{"formula": "orthorhombic lead titanium tin oxide (Pb2Ti7SnO20)", "sg": "No. 35", "case": "(010) slab", "xc": "band alignment in G0W0 (on r²SCAN's bands)", "G₀W₀ ionisation potential (IP) [eV]": 8.13, "E_vac − E_CBM (G0W0, most stable face) [eV]": 5.70}
{"formula": "orthorhombic GeS", "case": "(100) slab", "xc": "band alignment in G0W0 (on r²SCAN's bands)", "G₀W₀ ionisation potential (IP) [eV]": 5.56, "E_vac − E_CBM (G0W0, most stable face) [eV]": 3.73, "lab value": "GeS (Pnma): electron affinity 4.11 eV (photoemission ionisation energy minus band gap); GeS (orthorhombic (GeS-type, Pnma)): ionisation energy 5.7 eV (photoemission)"}